Crystal & Space group & System & Theory & Remark & Highest-frequency Γ mode without LO–TO splitting [cm-1] & observed \\
\hline
ScTiZr6Cu4 & I4mm & - & SevenNet-l3i5 (machine-learned potential) & without LO-TO splitting & 204 & - \\
CsRbSbF5 & Amm2 & +1.6% biaxial strain in the (100) plane & PBEsol & without LO-TO splitting & 520 & - \\
Ba$_{2}$CdTeO$_{6}$ & No. 148 & ε$_{biax}$ = +3.6% in the (0001) plane, all other strains zero & r2SCAN+D3(BJ)-ATM & without LO-TO splitting & 663 & unstrained Ba2CdTeO6 (Fm-3m): highest zone-centre phonon = 745 cm⁻¹ (powder, Raman) \\
beta-mercury sulfide & No. 216 & [110], [001] shear strain component = +3.6% & r2SCAN & without LO-TO splitting & 160 & HgS (F-43m): highest zone-centre phonon = 177 cm⁻¹ (film, optical spectra) \\